Lattice constant c, by material and method

### Er2NiAs2 (P63/mmc)
| source | value | notes |
|---|---|---|
| expt. | 13.724 Å | powder, X-ray diffraction |
| DFT-PBE | 14.08 Å | calculated |

### CsTe2O6 (R-3m)
| source | value | notes |
|---|---|---|
| expt. | 18.332 Å | - |
| expt. | 18.303 Å | 110 K, diffraction |
| expt. | 18.3 Å | 298 K, neutron powder diffraction |
| DFT-r2SCAN | 18.37 Å | calculated |
| DFT-PBE | 18.52 Å | calculated |
| DFT-PBEsol | 18.32 Å | calculated |

### Ti6O (P-31c)
| source | value | notes |
|---|---|---|
| expt. | 9.48 Å | diffraction |
| DFT-r2SCAN | 9.462 Å | calculated |

### NaTlO2 (R-3m)
| source | value | notes |
|---|---|---|
| expt. | 16.52 Å | α-NaFeO2 type |
| expt. | 16.5 Å | powder, diffraction |
| DFT-PBE | 16.73 Å | calculated |
| DFT-PBEsol | 16.49 Å | calculated |
| DFT-r2SCAN | 16.39 Å | calculated |